compound, symmetry, functional, result, observed
MgTiNi₂Sb₂, "R3m, no. 160", r2SCAN, computed minimum direct band gap 0.83 eV, "MgTiNi2Sb2 (alloy, F-43m): band gap = 0.22 eV (thermal activation of electrical conductivity)"
Cs4PtCO3, P-6m2, HSE06, computed minimum direct band gap 2.98 eV, -
Pd(CN)₂, "Cmmm, no. 65", HSEsol, computed minimum direct band gap 5.07 eV; theoretical density 2.60 g/cm^3; energy relative to competing phases 361 meV/atom, -
KCoO2, I-42d, r2SCAN+U, computed minimum direct band gap 1.30 eV, -